First-principles data

| Compound | Symmetry | System | Method | Remark | Bulk modulus K [GPa] | measured |
|---|---|---|---|---|---|---|
| rhombohedral Mg$_2$CdZn$_2$O$_5$ | R3m, #160 | - | MACE-MPA-0 (machine-learned potential) | - | 106 | - |
| Ga3PAs2 | P3m1 | - | PBEsol+D3(BJ) | - | 77 | - |
| Sr2MoWO8 | I-4 | - | PET-MAD-S 1.6 (machine-learned potential) | - | 75 | - |
| C15 CaPt2 | Fd-3m | - | PET-OMat-S (machine-learned potential) | - | 126 | - |
| orthorhombic Ge$_3$N$_2$O$_3$ | Cmc2$_1$, #36 | - | MACE-MPA-0 (machine-learned potential) | - | 145 | - |
| Ag5CuSn2 | Pm | - | SevenNet-0 (machine-learned potential) | - | 78 | - |
| monoclinic NbV$_3$O$_8$ | P2/m, #10 | - | MACE-MPA-0 (machine-learned potential) | - | 163 | - |
| tetragonal Mn$_2$FeNi | P4/mmm, #123 | - | MACE-MPA-0 (machine-learned potential) | - | 131 | - |
| CrFe3O6 | R3 | - | CHGNet 0.3.0 (machine-learned potential) | - | 135 | - |
| hexagonal ordered Ta$_{0.2}$Nb$_{0.8}$N | P-6m2, #187 | - | MACE-MPA-0 (machine-learned potential) | - | 406 | - |
| monoclinic YSc$_3$AlN$_5$ | Cm, #8 | - | PET-OMAD-S (machine-learned potential) | - | 189 | - |
| orthorhombic Sn$_3$PbSeS$_3$ | Imma, #74 | - | SevenNet-l3i5 (machine-learned potential) | - | 53 | - |
| gray elemental selenium | - | - | PBEsol | doubtful: it relaxed to a cell whose proportions differ from the given one's by over 8% | 30 | bulk modulus 9 GPa |
| trigonal ordered HgS$_{0.5}$Se$_{0.5}$ | P3m1, #156 | - | Stillinger-Weber (force field) | - | 59 | - |
| monoclinic Sc$_3$GaAl$_2$N$_6$ | Cm, #8 | - | PET-OMAD-S (machine-learned potential) | - | 159 | - |
| cubic dirubidium molybdate | Fd-3m, #227 | - | PBEsol | - | 39 | - |
| NiPdSi2 | Pmn21 | - | PET-OMat-S (machine-learned potential) | - | 150 | - |
| cubic MgIn$_3$ | Pm-3m, #221 | on the lattice of NaIn3 | PBEsol | - | 40 | - |
| WTa2CN2 | Pm | - | MACE-MPA-0 (machine-learned potential) | doubtful: it relaxed to a cell whose proportions differ from the given one's by over 8% | 273 | - |
| HfSiC2 | P63mc | - | PBE | - | 163 | - |
| cubic RbMnH$_3$ | Pm-3m, #221 | - | SevenNet-0 (machine-learned potential) | - | 37 | - |
| TaW | Imma | - | EAM (force field) | - | 241 | - |
| Cu2O | Pn-3m | - | PBEsol | - | 130 | bulk modulus 112 GPa (cuprite, simple cubic, quoted earlier experiment) |
| HfZr3O8 | R-3m | - | SevenNet-0 (machine-learned potential) | - | 229 | - |
| orthorhombic HfSnZr$_2$O$_6$Te$_2$ | Fmm2, #42 | - | SevenNet-0 (machine-learned potential) | - | 28 | - |
| orthorhombic PbCdSSe | Pmm2, #25 | - | PET-OMat-S (machine-learned potential) | - | 28 | - |
| BaSnO2Te | P4/mmm | - | MACE-MPA-0 (machine-learned potential) | - | 60 | - |
| Ta5Pt3Si8 | Pm | - | PET-OMAD-S (machine-learned potential) | - | 183 | - |
| trigonal SnGe$_2$S$_3$ | P-3m1, #164 | - | PBEsol | - | 68 | - |
| rhombohedral Be$_3$CdS$_2$Te$_2$ | R3m, #160 | on the lattice of Be3ZnS2Te2 | PBE | - | 79 | - |
| hexagonal tripotassium phosphide | P6$_3$/mmc, #194 | - | PBE | - | 14 | - |
| rhombohedral silver hydrogen difluoride | R-3m, #166 | - | PBEsol | - | 45 | - |